Calculated properties

compound & symmetry & system & method & remark & result & experiment \\
\hline
Al$_2$GaBN$_4$ & I$\bar{4}$2m, No. 121 & - & DFT-PBEsol & - & lattice constant a 4.243 Å; lattice constant c 8.319 Å; density 4.224 g/cm³; mean distance to the nearest neighbour 1.722 Å & - \\
NbHfC$_2$ & P4/mmm, No. 123 & - & DFT-PBEsol & - & formation energy -0.82 eV per atom & - \\
Ga2AlNAs2 & I-4m2 & +1% biaxial strain in the (001) plane & PBE+D4 & doubtful: the gap is so narrow that the bands may be crossed or inverted & calculated smallest direct gap 0.043 eV & - \\
PbCl$_2$ & Fm$\bar{3}$m, No. 225 & - & DFT-PBE & - & Poisson's ratio (Hill average) 0.364; longitudinal speed of sound in a polycrystal 3.154 km/s; transverse speed of sound in a polycrystal 1.456 km/s; elastic Debye temperature 158.4 K & PbCl2 (orthorhombic, Pnma): Poisson's ratio = 0.342 (single crystal, 298 K, isotropic Hill average from single-crystal elastic constants, Brillouin scattering), longitudinal speed of sound = 2.698 km/s (single crystal, 298 K, isotropic Hill average from single-crystal elastic constants, Brillouin scattering), transverse speed of sound = 1.323 km/s (298 K, isotropic Hill average from single-crystal constants, Brillouin scattering elastic constants), Debye temperature = 148.7 K (single crystal, 298 K, from elastic constants, isotropic Hill average from single-crystal elastic constants, Brillouin scattering) \\
NbP & P$\bar{6}$m2, No. 187 & - & PET-OMAD-S (machine-learned potential) & - & bulk modulus 175 GPa & NbP (I41md): bulk modulus = 207 GPa (synchrotron XRD in a diamond anvil cell) \\
ordered W$_{0.25}$Mo$_{0.75}$ & P2/m, No. 10 & - & DFT (r2SCAN) & - & volume 15.7 Å³ per atom & - \\
Al$_2$InPAs$_2$ & P3m1, No. 156 & -1.5% uniaxial strain parallel to [1$\bar{1}$00] & PET-OMat-S (machine-learned potential) & - & volume 24.3 Å³ per atom & - \\
InBP$_2$ & P$\bar{4}$m2, No. 115 & - & DFT-PBEsol & - & elastic constant C44 69.95 GPa; Poisson's ratio (Hill average) 0.267; Vickers hardness (empirical estimate) 8.411 GPa; longitudinal speed of sound in a polycrystal 6.276 km/s; transverse speed of sound in a polycrystal 3.541 km/s; elastic Debye temperature 451.4 K & - \\
MoPt & Pmma & - & PET-OMAD-S (machine-learned potential) & without LO-TO splitting & highest zone-center phonon 221 cm⁻¹ & - \\
SnTa$_6$Sb & Pm$\bar{3}$, No. 200 & - & PET-OMAD-S (machine-learned potential) & - & elastic Debye temperature 286.9 K & - \\
Al$_2$GaNP$_2$ & P3m1, No. 156 & - & r2SCAN+rVV10 & - & volume 16.8 Å³ per atom & - \\
Sc2InN3 & P-3m1 & - & GW (G0W0 from PBE) & - & calculated smallest direct gap 3.142 eV & - \\
γ-TiAl & P4/mmm & +3% biaxial strain in the (001) plane & PET-OMAD-S (machine-learned potential) & - & energy relative to the unstrained cell 9.867 meV/atom; mean in-plane stress, positive in tension 2.825 GPa & - \\
AlScP$_2$ & P3m1, No. 156 & - & DFT (LDA) & - & elastic constant C33 107.2 GPa; elastic constant C44 9.07 GPa; Poisson's ratio (Hill average) 0.402; longitudinal speed of sound in a polycrystal 6.272 km/s; transverse speed of sound in a polycrystal 2.543 km/s; elastic Debye temperature 304.2 K & - \\
ordered WGe$_{0.5}$Si$_{0.5}$ & P$\bar{6}$m2, No. 187 & - & PET-MAD-S 1.6 (machine-learned potential) & without LO-TO splitting & highest zone-center phonon 452 cm⁻¹ & - \\
hcp Mg & P6$_3$/mmc, No. 194 & (0001) biaxial strain, ε$_∥$ = +3%, ε$_⊥$ = 0 & DFT-PBE & doubtful & energy relative to the unstrained cell 10.75 meV/atom & - \\
La3YN & Pm-3m & - & DFT (r2SCAN) & - & formation energy -0.56 eV per atom & - \\
tetragonal PtS & - & P = 5 GPa & TPSS & - & volume 18.2 Å³ per atom & PtS (P42/mmc) at ambient pressure: volume = 18.36 Å³/atom (diffraction) \\
ordered In$_{0.5}$Al$_{0.5}$N & P3m1, No. 156 & - & MS2 & doubtful: it includes the strain energy of another functional's geometry & formation energy -0.60 eV per atom & - \\
rock-salt SrTe & - & - & DFT-PBEsol & without LO-TO splitting & highest zone-center phonon 120 cm⁻¹ & - \\
antiperovskite K$_3$OI & - & P = 6 GPa & DFT (r2SCAN) & - & electron effective mass 0.44 electron masses & - \\
zinc-blende InP & F$\bar{4}$3m, No. 216 & under biaxial strain of +1.5% in the (001) plane & GW (G0W0 from LDA) & - & calculated smallest direct gap 1.069 eV & unstrained InP (zinc blende, F-43m): band gap = 1.34 eV (300 K) \\
MoGeSi & P4/nmm, No. 129 & - & DFT (r2SCAN) & - & resistivity times mean free path, ρλ (in the basal plane) 69.17 10⁻¹⁶ Ω m²; resistivity times mean free path, ρλ (along c) 53.27 10⁻¹⁶ Ω m²; Poisson's ratio (Hill average) 0.162; longitudinal speed of sound in a polycrystal 7.394 km/s; transverse speed of sound in a polycrystal 4.697 km/s; elastic Debye temperature 634.9 K & - \\
CdTi$_3$C & Pm$\bar{3}$m, No. 221 & - & DFT-PBE & - & bulk modulus 146 GPa & - \\